We ran r2SCAN+U on Li4Mn5O11 (space group P-1) and found that its net magnetic moment is 0.05 μB/atom.
When Li3SbSe4 (space group P-43m) is calculated with hybrid DFT (HSE06), the formation energy is -0.83 eV/atom.
Experiment gives CrO2 (rutile, P42/mnm) a saturation magnetisation of 0.615 T (293 K). We ran r2SCAN+U on CrO2 (space group Cmcm) and found that its largest atomic moment is 2.39 μB, its magnetisation is 0.00 T and its lead of parallel spins over the best other order is -4 meV per magnetic atom.
When NaBa2NpO6 (space group Fm-3m) is calculated with DFT (r2SCAN), the density is 6.69 g/cm³, the energy above competing phases is -20 meV/atom and the cohesive energy is 5.55 eV/atom.
In the lab, Nb2N (P-31m) shows a formation enthalpy of -255.6 kJ/mol (298.15 K, combustion bomb calorimetry). When beta-Nb2N is calculated with DFT (r2SCAN), the formation energy is -1.05 eV/atom.
When Y12Ni6Pb (space group Im-3) is calculated with DFT (r2SCAN), the density is 5.82 g/cm³, the energy above competing phases is -17 meV/atom, the cohesive energy is 4.59 eV/atom and the states at Fermi level is 0.85 per eV per atom.
When Ag2CuF4 (space group Cmce) is calculated with DFT (r2SCAN), the largest atomic moment is 0.73 μB, the magnetisation is 0.00 T and the lead of parallel spins over the best other order is -2 meV per magnetic atom.
We ran r2SCAN+U on CaMnO3 (space group Imma) and found that its largest altermagnetic splitting is 0.30 eV and its lead of the best altermagnetic order over the best other is 1.4 meV per magnetic atom.
In the lab, SnGeS3 (P21/c) shows a band gap of 2.23 eV. When SnGeS3 (space group P21/c) is calculated with hybrid DFT (HSE06), the calculated least direct gap is 2.34 eV.
When Li2YbPb (space group Fm-3m) is calculated with DFT (r2SCAN), the net magnetic moment is 0.00 μB/atom.
When Rb2MnCl4 (I4/mmm) is measured, the volume is 29.40 Å³/atom (diffraction). We ran DFT-PBE on Rb2MnCl4 (space group P21/m) and found that its volume is 34.5 Å³/atom.
In the lab, BaSn2 (P-3m1) shows a volume of 34.65 Å³/atom (293 K, diffraction). We ran DFT (LDA) on BaSn2 (space group P-3m1) and found that its volume is 33.2 Å³/atom.
We ran r2SCAN+rVV10 on CsCaAs (space group P4/nmm) and found that its formation energy is -1.08 eV/atom.
We ran r2SCAN+rVV10 on CsPtHg3 (space group Pm-3m) and found that its formation energy is -0.33 eV/atom.
We ran r2SCAN+U+rVV10 on Sr2CrRuO6 (space group R-3) and found that its largest atomic moment is 2.23 μB, its magnetisation is 0.00 T and its lead of parallel spins over the best other order is -246 meV per magnetic atom.
We ran DFT (r2SCAN) on Lu2Ru3Zn3 (space group R-3m) and found that its shear modulus is 37 GPa and its Young's modulus is 102 GPa.
We ran DFT (r2SCAN) on BaAl2O4 (space group P212121) and found that its net magnetic moment is 0.00 μB/atom.
When KMn2FeS4 (space group C2/m) is calculated with DFT (r2SCAN), the formation energy is -1.03 eV/atom.
We ran DD-r2SCANH with spin-orbit coupling on KBiP2O7 (space group Cmcm) and found that its excess of the least direct gap over the band gap by DD-r2SCANH is 0.25 eV.
Experiment gives CsPbCl3 (Pm-3m) a density of 4.168 g/cm³ (cubic perovskite, 323 K, X-ray). We ran r2SCAN+rVV10 on cubic CsPbCl3 and found that its density is 4.16 g/cm³, its energy above competing phases is 27 meV/atom and its cohesive energy is 3.37 eV/atom.
When Tm3O3(BO3) (space group R-3) is calculated with DFT-PBE, the formation energy is -3.30 eV/atom.
When Rb2WS4 (space group Ama2) is calculated with hybrid DFT (HSE06), the calculated band gap is 2.95 eV.
When CaBiO3 (space group Pnma) is calculated with DFT (r2SCAN), the volume is 14.4 Å³/atom.
When VMoC2 (space group R-3m) is calculated with DFT-PBE, the bulk modulus is 320 GPa.
When RbKSrWO5 (space group P4/nmm) is calculated with DFT (r2SCAN), the formation energy is -2.46 eV/atom.
We ran DFT-PBE on Zr2TiW3 (space group Cmcm) and found that its bulk modulus is 180 GPa.
We ran r2SCAN+rVV10 on CsAgFe2Te4 (space group P2) and found that its formation energy is -0.32 eV/atom.
We ran DFT (r2SCAN) on NaFeAlH6 (space group F-43m) and found that its net magnetic moment is 0.00 μB/atom.
When CaCu3Ge4O12 (space group Im-3) is calculated with DFT (r2SCAN), the density is 6.30 g/cm³, the energy above competing phases is 41 meV/atom and the cohesive energy is 4.81 eV/atom.
When GdPt2BeSi (space group I4mm) is calculated with DFT (r2SCAN), the net magnetic moment is 0.00 μB/atom.
When rutile NbO2 (double counting: following, kelvin: 1200) is calculated with PBEsol+DMFT at 1200 K, the magnetic ions' share of the states at the poorer edge of the gap by DMFT, taken as 0 if there is no gap or a wide band sets it is 0.0 %.
We ran r2SCAN+rVV10 on Na2Y2CdTe5 (space group P3m1) and found that its net magnetic moment is 0.00 μB/atom.